DFT results

r²SCAN+D3(BJ) run on Ba2SrCl6 (space group P-62m) finished: calculated band gap = 4.89 eV
DFT-r2SCAN run on K4HClBr2 (space group P2/m) finished: calculated band gap = 4.33 eV
DFT (LDA) run on SnGe2Si5 (space group Pmm2) finished: calculated band gap = 0.18 eV
DFT-HSE06 run on Cs2RbTlCl4 (cesium rubidium thallium chloride) (space group I4/mmm), ε = +2% along [001], all other strain components zero finished: calculated band gap = 4.99 eV
DFT-r2SCAN run on vacancy-ordered double perovskite Rb2SnBr6 (space group Fm-3m), +2.25% biaxial strain in the (001) plane finished: calculated band gap = 1.68 eV
DFT-HSE06 run on SrCa3Ag intermetallic (space group Pm-3m) finished: calculated band gap = 0.00 eV
DFT-HSE06 run on Pb2Zn5S5Te2 (space group R3m) finished: calculated band gap = 0.34 eV
SCAN run on Ge2Si2C (space group R3m), +2.4% equibiaxial strain in (0001) finished: calculated band gap = 0.00 eV
DFT-HSE06 run on Mg2STe (space group R3m), +3% equibiaxial strain in (0001) finished: calculated band gap = 2.44 eV
DFT-r2SCAN run on KYSe2 (potassium yttrium selenide) (space group R-3m) finished: calculated band gap = 2.36 eV
PBEsol+SOC run on Cu3Sn intermetallic (space group Pm-3m) finished: calculated band gap = 0.00 eV; vs expt.: Cu3Sn (phase not stated): band gap = 0 eV (a metal, no gap)
DFT-r2SCAN run on CsRb3S2 (cesium rubidium sulfide) (space group P-4m2), using the CsRb3Se2 cell parameters finished: calculated band gap = 2.04 eV
M06-2X run on MgB2GeN4 (space group I-42m), at 16 GPa finished: calculated band gap = 7.44 eV
DFT-PBEsol run on Y2Ga2Al3As7 (space group R3m), on the lattice of In2Ga2Al3As7 finished: calculated band gap = 0.93 eV
DFT-HSE06 run on Co3Al2Ge2 (cobalt aluminum germanide) (space group Immm), +0.5% equibiaxial strain in (100) finished: calculated band gap = 0.00 eV
SCAN+rVV10 run on hexagonal ZnTe (space group P6_3mc), under +2.25% shear between [1-100] and [11-20] finished: calculated band gap = 1.62 eV; vs expt.: ZnTe (P63mc): band gap = 2.3 eV (nanostructure, micro-photoluminescence of single nanowires at room temperature)
MS2 run on ZnGa3N4 (zinc gallium nitride) (space group P-43m) finished: calculated band gap = 0.00 eV
HSEsol run on Ag2TlPO4 (space group I-42m), on the lattice of Na2TlPO4 finished: calculated band gap = 3.19 eV
DD-PBE0 run on Cs2SrCdCl6 (space group Fm-3m), -1.6% biaxial strain in the (110) plane finished: calculated band gap = 7.45 eV
DFT-r2SCAN run on B1 ZnO finished: calculated band gap = 1.51 eV; vs expt.: ZnO (P63mc): band gap = 3.37 eV (powder, 10 K, photoluminescence)
DFT (LDA) run on Rh2CuAl intermetallic (space group Fm-3m) finished: calculated band gap = 0.00 eV
DSH run on Cs2SeF2Br2Cl2 (space group Fmmm) finished: calculated band gap = 4.16 eV
HISS run on Nb2VCN2 (space group Amm2) finished: calculated band gap = 0.00 eV
MN12-SX run on TaZr2Si3C6 (space group P3m1) finished: calculated band gap = 0.00 eV
DFT-PBEsol run on Li2AuAs (space group Cmcm) finished: calculated band gap = 0.00 eV
mBEEF run on MgCdZn2S4 (space group P-42m) finished: calculated band gap = 2.91 eV
DFT (LDA) run on Pt2ZrTiS4Se4 (space group C2/m) finished: calculated band gap = 0.00 eV
DFT-PBEsol run on FeAs2 (space group Pnnm) finished: calculated band gap = 0.22 eV; vs expt.: band gap = 0.2 eV (marcasite, single crystal, electrical resistivity)
DFT-HSE06 run on La2YSc (space group Pmmm) finished: calculated band gap = 0.00 eV
vdW-DF-C09 run on HfTi2S6 (hafnium titanium sulfide) (space group P-31m) (remark: doubtful: the gap is so narrow that the bands may be crossed or inverted) finished: calculated band gap = 0.02 eV
DFT-HSE06 run on Sn2Ge2Se3Te (space group Pm), +1.5% [010] uniaxial strain finished: calculated band gap = 0.91 eV
optB88-vdW run on ZnCdAt4 (space group P2/m) finished: calculated band gap = 1.17 eV